Calculated properties

formula, symmetry, case, theory, remark, result, expt.
MgZnSe2, P-6m2, -, GGA-PBEsol, -, elastic constant C44 23.78 GPa; Voigt-Reuss-Hill Poisson ratio ν_VRH 0.360; polycrystalline longitudinal elastic wave velocity vl 4.250 km/s; transverse sound velocity vt of the polycrystalline aggregate 1.986 km/s; Debye temperature ΘD from the average sound velocity 233.5 K, -
WGaP, C2, "+4.5% biaxial strain in the (001) plane, other dimensions held", WC, -, mean density of states in a window of roughly ±0.2 eV centred on EF 0.329 states/eV per atom, -
3R-WS2, -, -, r2SCAN+D3(BJ), -, atomic volume 18 Å³/atom, volume 17.74 Å³/atom (diffraction)
Sr-Mg-Sn-Pb compound Sr4Mg4SnPb3, Pm, -, PET-OMAD-S (machine-learned potential), without LO-TO splitting, highest optical phonon frequency at Γ 216 cm⁻¹, -
TaNb3N4, P21/m, at 3 GPa, LDA, -, mean density of states in a window of roughly ±0.4 eV centred on EF 0.393 states/eV per atom, -
AlB4NP4, R3m, -, HSE, -, formation energy per atom -0.1 eV/atom, -
calcium nickel oxide (Ca2Ni2O5), P4/mmm, "+3.6% biaxial strain in (110), no Poisson relaxation", HSE, -, E_strain 29.81 meV per atom; direction-averaged in-plane stress σip (positive for tension) 11.26 GPa, -
rubidium magnesium calcium fluoride (Rb2MgCaF6), Fm-3m, -, PET-MAD-S 1.6 (machine-learned potential), -, atomic volume 15 Å³/atom, -
Sb8SeS5, C2/m, -, r2SCAN+D3(BJ), -, atomic volume 27 Å³/atom, -
Sc-Co-Ni-Zn compound Sc4Co2NiZn, R-3m, -, r²SCAN, -, incompressibility 112 GPa, -
hafnium thallium carbide (Hf2TlC), P6_3/mmc, uniaxial [0001] strain of -1.5%, r²SCAN, -, "mean density of states in a window of roughly ±0.2 eV centred on EF 0.235 states/eV per atom; E_strain 3.236 meV per atom; σ (uniaxial, tension positive) -3.730 GPa", -
Ti-Mn-Au compound TiMnAu6, P4/mmm, -, GGA-PBEsol, -, net magnetic moment μ 0.7 Bohr magnetons per atom, -
Li-Mg-Ga compound Li3MgGa4, P-4m2, -, PET-OMAD-S (machine-learned potential), -, atomic volume 16 Å³/atom, -
Ta3MoC4, Pm-3m, -, LDA, doubtful: it includes the strain energy of another functional's geometry, formation energy per atom -0.5 eV/atom, -
Sr-Ag-Cu compound Sr4AgCu3, Pmm2, -, GGA-PBEsol, -, atomic volume 28 Å³/atom, -
ScSiSe3, R-3, -, vdW-DF3-opt2, doubtful: it includes the strain energy of another functional's geometry, formation energy per atom -1.1 eV/atom, -
Sc-Rh-Co-Hg compound Sc4RhCo2Hg, R-3m, -, GGA-PBEsol, -, a-axis length 4.531 Å; lattice constant c 22.46 Å; D_calc 7.501 g/cm^3; average nearest-neighbor distance 2.680 Å; smallest first-neighbour distance of mercury 2.833 Å; maximum first-shell bond length around mercury 3.247 Å, -
Cd3Pb3S2Se4, P-3m1, -, r²SCAN, -, incompressibility 63 GPa, -
Ti-Co-Al compound TiCo5Al4, P4/mmm, -, TM, doubtful, R at 589 nm 47.51 %; refractive index at 589 nm 3.381; optical extinction coefficient at a wavelength of 589 nm 2.563; refractive index at 193 nm 1.952; optical extinction coefficient at a wavelength of 193 nm 2.324, -
C18H8B2N4O4, P-1, -, r2SCAN+D3(BJ), -, b 5.922 Å; lattice constant c 12.54 Å; D_calc 1.523 g/cm^3; average nearest-neighbor distance 1.195 Å; smallest first-neighbour distance of hydrogen 1.079 Å; maximum first-shell bond length around hydrogen 1.082 Å, "a = 5.962, b = 6.024, c = 12.686 Å (single crystal, 173 K, single-crystal X-ray diffraction, on the paper's own axes)"
TiBr2Cl, Amm2, +1% equibiaxial strain in (100), HSE06+D3, -, computed Eg^dir 1.712 eV; E_strain 0.324 meV per atom; direction-averaged in-plane stress σip (positive for tension) 0.190 GPa, -
strontium cobalt palladium oxide (SrCoPdO6), P-31m, uniaxial [0001] strain of -1%, r²SCAN, -, "largest on-site spin moment 1.149 μB; σ (uniaxial, tension positive) -0.830 GPa", -
Mo4VN4, I4/m, -, GGA-PBEsol, -, atomic volume 10 Å³/atom, -
CaSiF6, R-3, uniaxial [0001] strain of +2%, HSE06+BSE, -, median optical transition energy E_med 13.41 eV, -
Ta-Pd-Pt compound Ta3PdPt2, P4/mmm, -, HSE, without LO-TO splitting, highest optical phonon frequency at Γ 191 cm⁻¹, -
GdVO3, Pm-3m, on the lattice of PrVO3, GGA-PBEsol, doubtful, largest on-site spin moment 6.568 μB, -
Be2F3I, Cm, -, PET-OMAD-S+D3(BJ) (machine-learned potential), -, atomic volume 18 Å³/atom, -
Mg2HgSnSe4, Pmm2, -, GGA-PBEsol, -, mean density of states in a window of roughly ±0.2 eV centred on EF 0.189 states/eV per atom; G_VRH 29.16 GPa; Hill-averaged Young's modulus 75.70 GPa; Voigt-Reuss-Hill Poisson ratio ν_VRH 0.298; polycrystalline longitudinal elastic wave velocity vl 4.019 km/s; transverse sound velocity vt of the polycrystalline aggregate 2.156 km/s, -
COS, R3m, -, HSE06+D3, -, computed energy band gap 6.2 eV, -
CoNi4, R-3m, -, SevenNet-l3i5 (machine-learned potential), without LO-TO splitting, highest optical phonon frequency at Γ 342 cm⁻¹, -
calcium oxide (CaO2), I4_1/amd, -, MACE-MPA-0 (machine-learned potential), -, atomic volume 17 Å³/atom, -
BiCu2SbS2Cl4, Amm2, -, LDA, doubtful: it relaxed to a cell whose proportions differ from the given one's by over 8%, computed Eg^dir 0.516 eV, -